Measurements on Fe2O3 (Pna21) find a volume of 10.56 Å³/atom (diffraction). Within HSE06, epsilon-diiron trioxide is found to have a volume of 11 Å³ per atom.
LaHBr2 (P63/mmc) was studied in HSE06, where its calculated band gap equals 4.9 eV.
monoclinic Sr2HfGeO6 (C2/m) was studied in r2SCAN+rVV10, where its volume equals 12 Å³ per atom.
KCeZn4Ge4 (Cmmm) was studied in PBE, where its net magnetic moment equals 0.0 μB per atom.